Computed values

orthorhombic Ta5Nb (Cmmm, no. 65)
functional: r²SCAN
mean atomic volume: 18.0 Å^3/atom

rhombohedral CaBi2O4 (R-3m, no. 166), lattice parameters set to SrBi2O4 values
functional: r²SCAN+rVV10
remark: without LO-TO splitting
highest optical phonon frequency at Γ: 695 cm⁻¹

trigonal Na2SnF6 (P-31m, no. 162)
functional: HSE
computed E_gap: 7.74 eV

rhombohedral SbInO3 (R3c, no. 161)
functional: HSE12s
remark: doubtful
mean atomic volume: 15.6 Å^3/atom

monoclinic Mg8Ni3Rh (C2/m, no. 12)
functional: GGA-PBEsol
bulk modulus K: 60 GPa

Ag2CO3 (P21/m), +1.5% biaxial strain in the (010) plane
functional: LDA
computed E_gap: 0.43 eV
expt.: unstrained Ag2CO3 (monoclinic, P21/m): band gap 2.5 eV

Ca2Ni3P4 (P-4m2)
functional: r²SCAN
mean atomic volume: 15.3 Å^3/atom

orthorhombic Co2N (Pnnm, no. 58), [010], [100] shear strain component = +5.4%
functional: LAK
density of electronic states g(E) within roughly 0.2 eV on either side of the Fermi level: 0.750 states/eV per atom

tetragonal Si3Ge2Sn (I-4m2, no. 119), ε_[001] = -2.4%, uniaxial
functional: revM06
computed E_gap: 1.72 eV

tetragonal Ti3RuAg4 (P4/mmm, no. 123)
functional: GGA-PBEsol
density of electronic states g(E) within roughly 0.2 eV on either side of the Fermi level: 0.787 states/eV per atom
spin polarization near the Fermi level: 1.76 %
elastic stiffness coefficient c11: 159.7 GPa
elastic stiffness coefficient c12: 174.0 GPa
elastic stiffness coefficient c13: 130.1 GPa
elastic stiffness coefficient c33: 179.3 GPa

Al2In3P4Sb (R3m)
functional: r²SCAN+SOC
density of electronic states g(E) within roughly 0.2 eV on either side of the Fermi level: 0.048 states/eV per atom

r-BN (R3m), -0.75% biaxial strain in the (0001) plane
functional: GFN1-xTB (tight binding)
computed direct band gap: 4.094 eV
expt.: BN (hexagonal (h-BN), P63/mmc): smallest direct gap 6.45 eV (film, doped, 300 K, photocurrent excitation spectroscopy)

tetragonal GeSi3 (P-4m2, no. 115), under 1 GPa
functional: r²SCAN
remark: doubtful: two programs disagree under PBEsol
c-axis lattice thermal conductivity at 300 K: 78.51 W/(m·K)
expt.: Si0.75Ge0.25 (alloy, amorphous): thermal conductivity 0.76 W/(m K) (298 K, sputtered film, out-of-plane)

tetragonal Hf3TiTa4Ge4 (I4mm, no. 107)
functional: PET-OMAD-S (machine-learned potential)
mean atomic volume: 17.7 Å^3/atom

tetragonal Hf3TiRh2 (P4mm, no. 99), ε_biax = -0.75% in the (001) plane
functional: GGA-PBEsol
mean atomic volume: 17.3 Å^3/atom

cubic CuAg3Br4 (P-43m, no. 215)
functional: PET-OMat-S (machine-learned potential)
ΔH_f: -0.44 eV per atom

trigonal ZrSn2O6 (P-31m, no. 162)
functional: r²SCAN
electron band mass: 0.40 m_0

monoclinic GaAlB2N4 (Pm, no. 6), ε_biax = -3% in the (010) plane
functional: DSH
computed direct band gap: 6.247 eV

orthorhombic TiW2C2 (Immm, no. 71), lattice parameters set to TiNb2C2 values
functional: r²SCAN
remark: without LO-TO splitting
highest optical phonon frequency at Γ: 646 cm⁻¹

orthorhombic Sr2Au (Cmce, no. 64)
functional: AM05
remark: doubtful: it relaxed to a cell whose proportions differ from the given one's by over 8%
density of electronic states g(E) within roughly 0.2 eV on either side of the Fermi level: 0.759 states/eV per atom

cubic Ba2ScVO6 (Fm-3m, no. 225)
functional: DSH
computed E_gap: 3.45 eV

cubic In4SbBi3 (P-43m, no. 215)
functional: PET-OMAD-S (machine-learned potential)
remark: without LO-TO splitting
highest optical phonon frequency at Γ: 160 cm⁻¹

CdSe (Fm-3m)
functional: HSE12
computed direct band gap: 2.115 eV
expt.: CdSe (P63mc): band gap 1.7 eV (bulk)

orthorhombic K2NaSbS2Se2 (Fmm2, no. 42)
functional: r²SCAN
remark: doubtful: the cell and its end members may not have kept one structure
formation energy referenced to the Fmm2 phases of Na3SbS2Se2 and K3SbS2Se2: -2.909 meV per atom

monoclinic YNbSe4 (C2/c, no. 15), +2% biaxial strain in (010), no Poisson relaxation
functional: HSE
computed E_gap: 0.47 eV

orthorhombic ScSeF (Cmcm, no. 63)
functional: MS0
remark: doubtful: it includes the strain energy of another functional's geometry
ΔH_f: -2.78 eV per atom

monoclinic NbSn2PtS8 (P2/m, no. 10)
functional: HSE06+D3(BJ)
ΔH_f: -0.65 eV per atom

AlNbO4 (I-4m2), -1% biaxial strain in the (001) plane
functional: PET-OMat-S (machine-learned potential)
mean κ_lat (T = 300 K): 11.06 W/(m·K)
lattice thermal conductivity perpendicular to the c axis at 300 K: 12.65 W/(m·K)
c-axis lattice thermal conductivity at 300 K: 7.864 W/(m·K)
direction-averaged lattice contribution to the thermal conductivity at 300 K with every element isotopically pure: 11.06 W/(m·K)
expt.: unstrained AlNbO4 (C2/m): thermal conductivity 2 W/(m K) (polycrystal, 90.6% dense, 298 K, laser flash with DSC heat capacity)

tetragonal Mn2B (I4/mcm, no. 140), ε_biax = +2% in the (100) plane
functional: MACE-MPA-0 (machine-learned potential)
lowest zone-centre optic mode frequency (negative when imaginary): 52.49 cm⁻¹

rhombohedral La4In3Ga (R-3m, no. 166)
functional: HSEsol+SOC
density of electronic states g(E) within roughly 0.2 eV on either side of the Fermi level: 0.350 states/eV per atom

monoclinic SrIn2I4 (C2/m, no. 12), -2.4% biaxial strain in (010), no Poisson relaxation
functional: r²SCAN+rVV10
computed direct band gap: 2.608 eV

monoclinic AgAl3 (P2/c, no. 13)
functional: r²SCAN
room-temperature resistivity: 6.6 μΩ-cm